Simulation summary

Formula & Symmetry & Case & Functional & Remark & Result & measured \\
\hline
TiBiLaScO6 & R3 & - & CHGNet 0.3.0 (machine-learned potential) & - & lowest zone-centre optic mode frequency (negative when imaginary) 80.76 1/cm & - \\
Cr4FeMgO8 & Imm2 & uniaxial strain ε = -1.5% along [100] & DFT (PBEsol) & - & max. atomic spin moment ms 3.525 Bohr magnetons & - \\
Cs2RbBiF6 & Fm-3m & +1.6% biaxial strain in the (001) plane & DFT (r2SCAN) & - & calculated min. direct gap 5.420 eV & - \\
CoVSi & F-43m & - & PET-OMat-S (machine-learned potential) & - & shear modulus (VRH average) 95.86 GPa; Young's modulus E in the Hill approximation 246.2 GPa; C11 315.4 GPa; C12 127.7 GPa; C44 97.22 GPa; VRH Poisson's ratio 0.284 & - \\
SbAl2P3 & P3m1 & - & DFT (PBEsol) & - & mean atomic volume 23.3 Å³ per atom & - \\
ThSi & P63/mmc & +1.5% uniaxial strain along [0001] & PET-OMat-S (machine-learned potential) & without LO-TO splitting & maximum zone-center phonon frequency (no LO-TO splitting) 254 1/cm & - \\
Sn3MgO4 & P4mm & - & DFT-LDA & - & hole effective mass (harmonic mean over directions) 1.003 m_0 & - \\
Sn2InN & P63/mmc & - & DFT (PBEsol) & - & electronic DOS in a window of about ±0.2 eV centered on the Fermi energy 0.362 states/eV per atom & - \\
GeSi5 & C2/m & uniaxial strain ε = -4.5% along [010] & DFT-LDA & - & calculated band-gap energy 0.00 eV & - \\
Ga4TeSe3 & P-3m1 & ordered P-3m1 structure with 0% unlike-atom pairs & rev-vdW-DF2 & - & formation energy per atom -0.48 eV/atom & - \\
AlB5P6 & Amm2 & at 6 gigapascals & r2SCAN+rVV10 & - & mean atomic volume 15.0 Å³ per atom & - \\
Pt2Mo-type VNi2 & Immm & -3% uniaxial strain along [010] & optB88-vdW & - & electronic DOS in a window of about ±0.2 eV centered on the Fermi energy 0.865 states/eV per atom; average Fermi velocity 3.345 10⁵ m/s & - \\
Zn2CdMgO4 & P3m1 & -1.5% biaxial strain parallel to (0001) & DFT (PBE) & - & mean atomic volume 13.2 Å³ per atom & - \\
gallium arsenide & - & - & DFT (PBEsol) & - & shear modulus (VRH average) 43.18 GPa; Young's modulus E in the Hill approximation 107.2 GPa; C11 109.3 GPa; C12 49.16 GPa; C44 55.03 GPa & shear modulus = 47 GPa (polycrystal, 298 K), Young's modulus = 118 GPa, C11 = 118.8 GPa (zinc blende), C12 = 54 GPa (cubic, single crystal, 298 K, adiabatic), C44 = 59.5 GPa (298 K) \\
Ni2KSe2 & I4/mmm & +2% biaxial strain parallel to (001) & PET-MAD-S 1.6 (machine-learned potential) & - & mean atomic volume 20.3 Å³ per atom & unstrained Ni2KSe2 (I4/mmm): volume = 20.49 Å³/atom (300 K, diffraction) \\
ZrSiO4 & Pmn21 & - & DFT (PBEsol) & - & formation energy per atom -2.99 eV/atom & ZrSiO4 (phase not stated): formation enthalpy = -2036 kJ/mol, or -3.517 eV/atom (298 K) \\
AgCuSn & I4mm & at 16 GPa & DFT (r2SCAN) & - & volumetric strain -11.96 % & - \\
ZrSi2O6 & C2 & +1% uniaxial strain along [100] & DFT (PBE) & - & mean atomic volume 16.4 Å³ per atom & - \\
B2 IrAl & Pm-3m & - & DFT-LDA & - & shear modulus (VRH average) 101.4 GPa; Young's modulus E in the Hill approximation 269.2 GPa; C11 343.3 GPa; C12 219.5 GPa; C44 141.1 GPa; VRH Poisson's ratio 0.328 & - \\
Cu3PTe4 & I-42m & -1% biaxial strain parallel to (100) & MACE-MPA-0 (machine-learned potential) & - & mean atomic volume 26.1 Å³ per atom & - \\
CoFeO2 & P3m1 & - & DFT (r2SCAN) & - & electronic DOS in a window of about ±0.4 eV centered on the Fermi energy 0.737 states/eV per atom; spin polarisation in the vicinity of the Fermi level -97.85 %; max. atomic spin moment ms 3.802 Bohr magnetons & - \\
VCsBr3 & P63/mmc & -1.5% biaxial strain parallel to (0001) & DFT (PBEsol) & - & calculated band-gap energy 0.25 eV & - \\
ZrHf3CAs3 & Amm2 & - & PET-OMAD-S (machine-learned potential) & - & lowest zone-centre optic mode frequency (negative when imaginary) 67.68 1/cm & - \\
MoW3Se6Te2 & Pmm2 & applied [010]–[001] shear of +1.8% & DFT-LDA & - & hole effective mass (harmonic mean over directions) 0.983 m_0 & - \\
gallium(III) selenide & P6122 & - & RPBE & - & calculated min. direct gap 1.332 eV & Ga2Se3 (α, sphalerite, F-43m): smallest direct gap = 2.1 eV \\
Pb2CGe & P-4m2 & - & DFT (PBEsol) & - & mean atomic volume 24.7 Å³ per atom & - \\
AlGaO3 & R3c & - & DFT (PBEsol) & - & formation energy per atom -2.51 eV/atom & - \\
AlMoTaTi & F-43m & - & PET-OMat-S (machine-learned potential) & without LO-TO splitting & maximum zone-center phonon frequency (no LO-TO splitting) 317 1/cm & - \\
titanium orthosilicate & C2 & uniaxial strain ε = +3% along [001] & MACE-MPA-0 (machine-learned potential) & - & elastic strain energy 4.234 meV/atom; uniaxial stress σ (positive in tension) 1.727 GPa & - \\
TaScY2O7 & Cmmm & - & MACE-MPA-0 (machine-learned potential) & - & mean atomic volume 13.4 Å³ per atom & - \\
CsCl-type MnPd & - & - & MS2 & not the ground state & electronic DOS in a window of about ±0.2 eV centered on the Fermi energy 0.496 states/eV per atom; average Fermi velocity 6.790 10⁵ m/s; spin polarisation in the vicinity of the Fermi level -36.81 %; max. atomic spin moment ms 3.957 Bohr magnetons & MnPd (CuAuI type, P4/mmm): ordered moment = 4.4 μB (for Mn, 298 K, neutron diffraction) \\
CuPt-ordered In2PAs & - & - & PBE+D4 & doubtful & C44 23.90 GPa; VRH Poisson's ratio 0.301; HV (empirical estimate) 4.015 GPa; polycrystalline longitudinal elastic wave velocity vl 4.274 km s⁻¹; polycrystalline shear wave velocity 2.281 km s⁻¹; θD from elastic constants 252.1 K & - \\